{"formula": "Cu4GeSnTe6", "sg": "Cm, #8", "case": "+1% strain along [010], no Poisson relaxation", "xc": "DFT (PBEsol)", "N(E) within ~0.4 eV of E_F [states/eV per atom]": 0.248, "energy difference ΔE with respect to the unstrained lattice [meV per atom]": 0.705, "uniaxial normal stress (compression negative) [GPa]": 0.884}
{"formula": "V2MoO8", "sg": "Cmm2", "case": "+0.75% uniaxial strain along [100]", "measured": "unstrained V2MoO8 (Cmm2): volume = 13.18 Å³/atom (diffraction)", "xc": "DFT (r2SCAN)", "mean atomic volume [Å3/atom]": 13.0}
{"formula": "GeMn4Si3Sr2", "sg": "Amm2, #38", "xc": "hybrid DFT (HSE06)", "computed E_gap [eV]": 0.00}
{"formula": "Ge6S3Se2Te", "sg": "Cm", "case": "+2.4% biaxial strain in the (001) plane", "xc": "hybrid DFT (HSE06)", "computed E_gap [eV]": 0.47}
{"formula": "Cd3Se4Zn", "sg": "R3m, #160", "xc": "hybrid DFT (HSE06)", "unit-cell edge length a [angstrom]": 4.260, "lattice parameter c [angstrom]": 41.99, "calculated density [g cm⁻³]": 5.423, "average nearest-neighbor distance [angstrom]": 2.585}
{"formula": "Co3Ge3NiSi", "sg": "R3, #146", "case": "(10-10) biaxial strain, ε = -0.8%", "xc": "DFT (r2SCAN)", "lattice parameter c [angstrom]": 7.795, "calculated density [g cm⁻³]": 8.583, "average nearest-neighbor distance [angstrom]": 2.341, "minimum first-shell distance around Ge [angstrom]": 2.350, "longest Ge–X distance (X = first-shell neighbor) [angstrom]": 2.863, "out-of-plane strain ε_⊥ for the (10-10) orientation [%]": 0.651}
{"formula": "HfSe4Sn", "sg": "P-3m1, #164", "case": "(0001) biaxial strain, ε = +1%", "xc": "optB88-vdW", "minimum optical phonon frequency ω_min at the Γ point (imaginary modes negative) [1/cm]": 17.20}
{"formula": "Hg4SSe2Te", "sg": "R3m, #160", "case": "(10-10) biaxial strain, ε = -0.75%", "xc": "SevenNet-0 (machine-learned potential)", "mean atomic volume [Å3/atom]": 31.1}